Calculated properties

MACE-MPA-0 (machine-learned potential) predicts that Ba2RuNbO6 (P4/mmm) has a K0 of 155 GPa.
GGA-PBEsol gives Zr3Si3N8 (R3) a K0 of 159 GPa.
GGA-PBE gives CaCdZnS3 (P3m1) a K0 of 49 GPa.
PET-OMat-S (machine-learned potential) gives the Mn-Fe-Pt-Pd compound MnFe4Pt2Pd3 (Pm) a K0 of 158 GPa.
LAK predicts that rock-salt titanium carbide (Fm-3m) has a K0 of 263 GPa. In the lab, it shows a bulk modulus of 242 GPa (cubic, polycrystal, 293 K).
PBE+U gives γ-CuI (F-43m) a K0 of 32 GPa. When CuI (F-43m) is measured, the bulk modulus is 36.6 GPa (powder, high-pressure neutron diffraction).
GGA-PBEsol predicts that lithium bismuthate (R-3) has a K0 of 66 GPa.
r²SCAN predicts that antimony (P6/mmm) has a K0 of 61 GPa. When Sb (R-3m) is measured, the bulk modulus is 38.3 GPa (298 K).